According to r2SCAN+DMFT at 600 K with U = 9 eV, J = 0.95 eV, a fixed double counting and no 4f levels on trivalent Ce, CeFe₂Al₈ (Pbam) (u: 9.0, j: 0.95, double counting: fixed, bands: r2scan, kelvin: 600, wavelength: 5000) has a band gap in the paramagnetic state (DMFT optics) of 0.0 eV, a DMFT reflectance at 5000 nm of 77 %, a DMFT-calculated linear absorption coefficient for 5000 nm light of 19.6 per μm, a DMFT optical spectral weight below 0.5 eV relative to band theory of 97 %, a DMFT-calculated solar-weighted absorptance of the optically smooth metal of 43.2 % and a DMFT luminous transmittance of a 10 nm thick metallic film of 19 %. According to r2SCAN+DMFT at 600 K with a fixed double counting, Mn$_{2}$Fe$_{3}$Al$_{4}$ (P$\bar{3}$m1, trigonal) (double counting: fixed, kelvin: 600, wavelength: 633) has a band gap in the paramagnetic state (DMFT optics) of 0.0 eV, a DMFT reflectance at 633 nm of 51 %, a DMFT-calculated linear absorption coefficient for 633 nm light of 58.3 per μm, a DMFT optical spectral weight below 0.5 eV relative to band theory of 73 %, a DMFT-calculated solar-weighted absorptance of the optically smooth metal of 45 % and a DMFT luminous transmittance of a 10 nm thick metallic film of 30 %. At the r2SCAN+DMFT at 600 K with a U on the anions level, PbNiO$_{3}$ (R3c, rhombohedral) (double counting: following, bands: r2scan, kelvin: 600, wavelength: 5000) shows a band gap in the paramagnetic state (DMFT optics) of 0.0 eV, a DMFT reflectance at 5000 nm of 37 %, a DMFT-calculated linear absorption coefficient for 5000 nm light of 4.4 per μm, a DMFT optical spectral weight below 0.5 eV relative to band theory of 5 %, a DMFT-calculated solar-weighted absorptance of the optically smooth metal of 82 % and a DMFT luminous transmittance of a 10 nm thick metallic film of 74 %. At the r2SCAN+DMFT at 600 K with J = 1.2 eV, no U on the anions and a fixed double counting level, antiperovskite Fe$_{3}$RhN (Pm$\bar{3}$m, cubic) (j: 1.2, double counting: fixed, bands: r2scan, kelvin: 600, wavelength: 5000) shows a band gap in the paramagnetic state (DMFT optics) of 0.0 eV, a DMFT reflectance at 5000 nm of 85 %, a DMFT-calculated linear absorption coefficient for 5000 nm light of 29.7 per μm, a DMFT optical spectral weight below 0.5 eV relative to band theory of 58 %, a DMFT-calculated solar-weighted absorptance of the optically smooth metal of 35 % and a DMFT luminous transmittance of a 10 nm thick metallic film of 28 %. At the r2SCAN+DMFT at 600 K with no U on the anions level, Ti$_{4}$ZnN$_{2}$ (P6$_{3}$/mmc, hexagonal) (double counting: following, bands: r2scan, kelvin: 600, wavelength: 5000) shows a band gap in the paramagnetic state (DMFT optics) of 0.0 eV, a DMFT reflectance at 5000 nm of 83 %, a DMFT-calculated linear absorption coefficient for 5000 nm light of 24.9 per μm, a DMFT optical spectral weight below 0.5 eV relative to band theory of 98 %, a share of incident solar energy absorbed by a flat surface in DMFT of 44.3 % and a DMFT luminous transmittance of a 10 nm thick metallic film of 28 %. At the r2SCAN+DMFT at 600 K with no U on the anions level, Ti4N3 (R-3m) (double counting: following, bands: r2scan, kelvin: 600, wavelength: 5000) shows a band gap in the paramagnetic state (DMFT optics) of 0.0 eV, a DMFT reflectance at 5000 nm of 87 %, a DMFT-calculated linear absorption coefficient for 5000 nm light of 29.6 per μm, a DMFT optical spectral weight below 0.5 eV relative to band theory of 99 %, a share of incident solar energy absorbed by a flat surface in DMFT of 39.5 % and a DMFT luminous transmittance of a 10 nm thick metallic film of 34 %. As measured, Mn2AlB2 (Cmmm) has a band gap of 0 eV (metallic, no gap). According to r2SCAN+DMFT at 600 K with a fixed double counting, Mn2AlB2 MAB phase (Cmmm) (double counting: fixed, bands: r2scan, kelvin: 600, wavelength: 5000) has a band gap in the paramagnetic state (DMFT optics) of 0.0 eV, a DMFT reflectance at 5000 nm of 80 %, a DMFT-calculated linear absorption coefficient for 5000 nm light of 19.6 per μm, a DMFT optical spectral weight below 0.5 eV relative to band theory of 85 %, a DMFT-calculated solar-weighted absorptance of the optically smooth metal of 51.3 % and a DMFT luminous transmittance of a 10 nm thick metallic film of 30 %. At the r2SCAN+DMFT at 600 K with no U on the anions level, Ti3CN2 (C2/m) (double counting: following, bands: r2scan, kelvin: 600, wavelength: 5000) shows a band gap in the paramagnetic state (DMFT optics) of 0.0 eV, a DMFT reflectance at 5000 nm of 95 %, a DMFT-calculated linear absorption coefficient for 5000 nm light of 54.4 per μm, a DMFT optical spectral weight below 0.5 eV relative to band theory of 95 %, a share of incident solar energy absorbed by a flat surface in DMFT of 42.1 % and a DMFT luminous transmittance of a 10 nm thick metallic film of 62 %. At the r2SCAN+DMFT at 600 K with a fixed double counting level, Heusler Co$_{2}$NbSn (double counting: fixed, bands: r2scan, kelvin: 600, wavelength: 5000) shows a band gap in the paramagnetic state (DMFT optics) of 0.0 eV, a DMFT reflectance at 5000 nm of 81 %, a DMFT-calculated linear absorption coefficient for 5000 nm light of 22.0 per μm, a DMFT optical spectral weight below 0.5 eV relative to band theory of 79 %, a share of incident solar energy absorbed by a flat surface in DMFT of 42.4 % and a DMFT luminous transmittance of a 10 nm thick metallic film of 13 %. According to r2SCAN+DMFT at 600 K with a fixed double counting, Ti$_{2}$Mn (Fd$\bar{3}$m, cubic) (double counting: fixed, bands: r2scan, kelvin: 600, wavelength: 5000) has a band gap in the paramagnetic state (DMFT optics) of 0.0 eV, a DMFT reflectance at 5000 nm of 78 %, a DMFT-calculated linear absorption coefficient for 5000 nm light of 20.0 per μm, a DMFT optical spectral weight below 0.5 eV relative to band theory of 101 %, a share of incident solar energy absorbed by a flat surface in DMFT of 36.8 % and a DMFT luminous transmittance of a 10 nm thick metallic film of 19 %. At the r2SCAN+DMFT at 600 K with no U on the anions level, Ti4GaN2 (Cmcm) (double counting: following, bands: r2scan, kelvin: 600, wavelength: 5000) shows a band gap in the paramagnetic state (DMFT optics) of 0.0 eV, a DMFT reflectance at 5000 nm of 84 %, a DMFT-calculated linear absorption coefficient for 5000 nm light of 27.4 per μm, a DMFT optical spectral weight below 0.5 eV relative to band theory of 97 %, a share of incident solar energy absorbed by a flat surface in DMFT of 45.3 % and a DMFT luminous transmittance of a 10 nm thick metallic film of 29 %. At the r2SCAN+DMFT at 600 K with no U on the anions level, YReO$_{4}$ (Cmcm, orthorhombic) (double counting: following, bands: r2scan, kelvin: 600, wavelength: 633) shows a band gap in the paramagnetic state (DMFT optics) of 0.0 eV, a DMFT reflectance at 633 nm of 61 %, a DMFT-calculated linear absorption coefficient for 633 nm light of 41.8 per μm, a DMFT optical spectral weight below 0.5 eV relative to band theory of 91 %, a DMFT-calculated solar-weighted absorptance of the optically smooth metal of 50 % and a light transmittance τ$_{v}$ (10 nm film, DMFT) of 72.8 %.